First-principles data

Ni4Gd3Si4 [#71] by PBE+U => V/N 16.4 Å³/atom
GaAlB2N4 [#38], uniaxial [001] strain of +1% by MACE-MPA-0 (machine-learned potential) => energy relative to the unstrained structure 0.704 meV atom⁻¹, uniaxial stress σ (positive in tension) 2.723 GPa
ordered Ge2.5Si0.5N4 [#166], [1-100] axis strained by -3.6%, remaining dimensions unchanged by DFT-LDA => average electron effective mass 0.35 m₀
Zr4Si3Ge [P2/m] by PET-MAD-S 1.6 (machine-learned potential) => shear modulus (VRH average) 34.67 GPa, polycrystalline Young's modulus (Hill) 93.43 GPa, Poisson's ratio (Hill) 0.347, speed of sound (longitudinal, polycrystalline) 5.072 km s⁻¹, polycrystalline shear wave velocity 2.452 km s⁻¹, elastic Debye temperature θ_D 308.7 K
AlAgCo2 [#225] by PET-OMat-S (machine-learned potential) (remark: without LO-TO splitting) => highest phonon wavenumber at q = 0 (without LO–TO splitting) 275 cm^-1
HfZr4CN4 [Imm2] by DFT (PBEsol) => formation enthalpy -1.79 eV/atom
Ta3S2 [#39] by DFT (PBE) => V/N 18.5 Å³/atom; vs observed: volume 18.05 Å³/atom (diffraction)
Ga3InP3Sb [#25] by DFT (PBE) => maximum distance from P to its first-shell neighbors 2.584 angstrom